Computed values

| compound | space group | case | theory | remark | energy of formation [eV/atom] | lab value |
|---|---|---|---|---|---|---|
| MgHfZn | P4/nmm | - | BEEF-vdW | - | -0.1 | - |
| SrIrCoB2 | I-4m2 | - | DFT-HSE06 | doubtful: it includes the strain energy of another functional's geometry | -0.4 | - |
| Ta4Ru | I4/m | - | DFT-HSE06 | doubtful: it includes the strain energy of another functional's geometry | -0.3 | - |
| In3Al2PSb4 | R3m | - | OFR2 | doubtful: it includes the strain energy of another functional's geometry | -0.2 | - |
| Sc4Ga2AlBN8 | P1 | - | DFT (LDA) | doubtful: it includes the strain energy of another functional's geometry | -1.6 | - |
| MgHg2Zn2Se5 | I-4m2 | - | MACE-MPA-0 (machine-learned potential) | - | -0.6 | - |
| W2Sn2Te5S3 | P1 | - | rVV10 | - | -0.1 | - |
| Pt3PdSe8 | R-3m | sheet, 1 layer | rVV10 | - | -0.2 | - |
| IrCo2Al4 | Cmmm | - | DFT (LDA) | - | -0.7 | - |
| MgZn3SSe3 | Cm | - | DFT-r2SCAN | - | -1.0 | - |
| TiCo2Sn | P4/mmm | - | PET-OMat-S (machine-learned potential) | - | -0.2 | TiCo2Sn (Fm-3m): formation enthalpy -154 kJ/mol (powder, 298 K, high-temperature direct synthesis calorimetry) |
| lead diselenide | I4/mcm | - | r2SCAN+rVV10 | - | -0.4 | - |
| Mg2MnNi3 | P6_3/mmc | - | DFT-PBEsol | - | -0.2 | - |
| Be2Zn4TeSe5 | Cm | - | DFT-PBEsol | - | -0.6 | - |
| LiCd2GaTe4 | I-42m | - | DFT-HSE06 | - | -0.7 | - |
| RbLaSe2 | R-3m | - | DFT-r2SCAN | - | -2.1 | - |